Simulation summary

compound, space group, system, functional, remark, mean atomic volume [Å³/atom], experiment
CsNO2, P3121, -, hybrid DFT (HSE06), -, 20.9, -
ErRbS2, R-3m, pressure: 6 GPa, MACE-MPA-0+D3(BJ) (machine-learned potential), -, 23.6, "ErRbS2 (R-3m) at ambient pressure: volume = 26.67 Å³/atom (293 K, diffraction)"
chalcopyrite AgAlS2, -, pressure: 1 GPa, DFT (r2SCAN), -, 20.9, AgAlS2 (I-42d) at ambient pressure: volume = 20.80 Å³/atom (diffraction)
Ag5Al4, P-1, -, DFT (PBEsol), -, 16.1, -
As2Nb, C2/m, ε_biax = -3% in the (100) plane, DFT (LDA), -, 16.7, "unstrained As2Nb (C2/m): volume = 18.01 Å³/atom (295 K, diffraction)"
Pb3HfMn2O9, P-3m1, -, DFT (PBEsol), -, 11.9, -
AlFe2Mn, P4/mmm, -, DFT (r2SCAN), doubtful, 12.6, -
ordered TiS0.5Se1.5, Pmm2, -, rVV10, -, 22.1, -
Br6RbV, F-43m, -, DFT (PBEsol), -, 33.0, -
Ta3MoCo2Cu2, P4mm, -, hybrid DFT (HSE06), -, 14.6, -
Ba3SrZn3F14, P31m, -, SevenNet-l3i5 (machine-learned potential), -, 15.7, -
AlCl6Y, C2, ε_biax = -1% in the (001) plane, PET-OMat-S+D3(BJ) (machine-learned potential), -, 25.5, -
ZrNi8, I4/mmm, spins alternating (001) planes, DFT (r2SCAN), -, 11.5, -
ordered Zr2Co2Al0.5In0.5, C2/m, -, DFT (r2SCAN), -, 16.4, -
Ga3MgNi4, R-3m, -, MACE-MPA-0 (machine-learned potential), -, 12.7, -
Cd2GeP4Pb, I-4, -, DFT (PBEsol), -, 24.2, -
FePtRh, P4/nmm, -, DFT (PBEsol), -, 13.4, -
Au3BaSi, P4/nmm, -, DFT (PBEsol), -, 22.0, -
parkerite-type Bi2Pd3Se2, -, "ε_[001] = +0.75%, uniaxial", PET-MAD-S 1.6 (machine-learned potential), -, 22.4, -
Au4Ba2InSi3, P-4m2, -, DFT (r2SCAN), -, 22.4, -
Ta3SnO8, P2, -, DFT (r2SCAN), -, 12.8, -
hcp Ru, -, ε_biax = +1.6% in the (0001) plane, SCAN, -, 13.7, unstrained Ru (P63/mmc): volume = 13.55 Å³/atom (diffraction)
CInLu3, Pm-3m, -, PET-MAD-S 1.6 (machine-learned potential), -, 21.3, -
CoNi4Si3Y2, P-4m2, "ε_[100] = +1%, uniaxial", DFT (PBEsol), -, 14.4, -